Computed values

MgZn4O5 (Cm), +2% biaxial strain in the (100) plane by AM05 -> hole mass (harmonic mean over directions) 0.573 m_e
B3N2P (P-6m2) by LAK (remark: doubtful: the gap is so narrow that the bands may be inverted) -> hole mass (harmonic mean over directions) 0.065 m_e
2H-WSe2 (P6_3/mmc), +1.5% biaxial strain in the (0001) plane by PBE -> hole mass (harmonic mean over directions) 0.820 m_e [expt.: WSe2 (1H monolayer, P63/mmc): hole mass 0.4 m_e (monolayer, doped, scanning SET compressibility)]
SrCaHf2O6 (Amm2) by rev-vdW-DF2 -> hole mass (harmonic mean over directions) 0.928 m_e
Li2PbO3 (Cmc2_1) by LDA -> hole mass (harmonic mean over directions) 1.564 m_e
Cd3ZnS2Se2 (Pm), +1.2% biaxial strain in the (001) plane by PBEsol -> hole mass (harmonic mean over directions) 0.214 m_e, energy relative to the unstrained cell 1.931 meV/atom, mean in-plane stress, positive in tension 1.180 GPa
Mo4SeTe7 (P3m1), +1.5% biaxial strain in the (0001) plane by r²SCAN (remark: doubtful: the gap is so narrow that the bands may be inverted) -> hole mass (harmonic mean over directions) 1.152 m_e
Si5GeN8 (Pm), -1.6% biaxial strain in the (100) plane by GFN1-xTB (tight binding) -> hole mass (harmonic mean over directions) 1.832 m_e, energy relative to the unstrained cell 6.193 meV/atom, mean in-plane stress, positive in tension -5.451 GPa
CsTlI2 (P-3m1) by SCAN -> hole mass (harmonic mean over directions) 1.211 m_e
HfTiSn2O8 (P3m1), +0.5% uniaxial strain along [0001] by PBE (remark: doubtful) -> hole mass (harmonic mean over directions) 3.836 m_e
NaKO (F-43m) by PBEsol (remark: doubtful) -> hole mass (harmonic mean over directions) 3.971 m_e
TiSn3O8 (I-42m) by vdW-DF-cx -> hole mass (harmonic mean over directions) 1.736 m_e